r2SCANh run on NaMgP (R-3m), keeping the NaMgAs lattice finished: calculated energy gap = 2.34 eV
HSE06 run on Cd5STe4 (R3m), under uniaxial strain of +1.6% in the [1-100] direction, other dimensions fixed finished: calculated energy gap = 1.10 eV
rVV10 run on SiP (C2/m), -1.5% uniaxial strain along [010] finished: calculated energy gap = 0.90 eV; vs measured: unstrained SiP (Cmc21): band gap = 1.71 eV
HSE06 run on ilmenite-type LiNbO3 (R-3), +1% biaxial strain in the (0001) plane, other dimensions held finished: calculated energy gap = 5.47 eV; vs measured: unstrained LiNbO3 (trigonal, R3c): band gap = 4.0 eV